We ran DFT-PBEsol on NbFe4Pd (F-43m, #216) and found that its elastic constant C44 is 131.6 GPa, its largest single-site spin moment (m_max) is 1.695 Bohr magnetons, its Voigt-Reuss-Hill Poisson ratio ν_VRH is 0.276, its vL (polycrystal) is 6.282 km/s, its shear sound speed (polycrystalline) is 3.497 km/s and its Debye temperature (elastic) is 502.6 K.

We ran DFT (r2SCAN) on TiPdPb (F-43m) and found that its elastic constant C44 is 48.05 GPa, its Voigt-Reuss-Hill Poisson ratio ν_VRH is 0.346, its vL (polycrystal) is 4.226 km/s, its shear sound speed (polycrystalline) is 2.050 km/s and its Debye temperature (elastic) is 250.2 K.

When HfRu2B2 (I4/mmm, #139) is calculated with MACE-MPA-0 (machine-learned potential), the elastic constant C44 is 74.33 GPa, the Voigt-Reuss-Hill Poisson ratio ν_VRH is 0.366, the vL (polycrystal) is 5.334 km/s, the shear sound speed (polycrystalline) is 2.449 km/s and the Debye temperature (elastic) is 359.1 K.

We ran PET-MAD-S 1.6 (machine-learned potential) on ordered Sn0.2Ge0.2Si0.6 (R3m, #160) and found that its elastic constant C44 is 34.94 GPa, its Voigt-Reuss-Hill Poisson ratio ν_VRH is 0.262, its calculated Vickers hardness (empirical relation) is 6.023 GPa, its vL (polycrystal) is 5.621 km/s, its shear sound speed (polycrystalline) is 3.193 km/s and its Debye temperature (elastic) is 369.5 K.

We ran PET-OMAD-S (machine-learned potential) on RbNaSc2S4 (P-6m2, #187) and found that its elastic constant C44 is 24.15 GPa, its Voigt-Reuss-Hill Poisson ratio ν_VRH is 0.257, its vL (polycrystal) is 5.431 km/s, its shear sound speed (polycrystalline) is 3.107 km/s and its Debye temperature (elastic) is 368.9 K.

We ran GFN1-xTB (tight binding) on ordered AlP0.8As0.2 (I-4, #82) and found that its elastic constant C44 is 48.72 GPa, its Voigt-Reuss-Hill Poisson ratio ν_VRH is 0.276, its calculated Vickers hardness (empirical relation) is 5.525 GPa, its vL (polycrystal) is 6.767 km/s, its shear sound speed (polycrystalline) is 3.762 km/s and its Debye temperature (elastic) is 449.0 K.

We ran DFT-PBEsol on antiperovskite Co3PdN and found that its elastic constant C44 is 92.41 GPa, its largest single-site spin moment (m_max) is 1.504 Bohr magnetons, its Voigt-Reuss-Hill Poisson ratio ν_VRH is 0.304, its vL (polycrystal) is 6.450 km/s, its shear sound speed (polycrystalline) is 3.421 km/s and its Debye temperature (elastic) is 520.1 K. When Co3PdN (Pm-3m) is measured, the ordered moment is 1.2 μB (film, for Co, magnetometry).

We ran PET-OMAD-S (machine-learned potential) on Ta8Al (I4/mmm, #139) and found that its elastic constant C44 is 66.02 GPa and its Voigt-Reuss-Hill Poisson ratio ν_VRH is 0.401.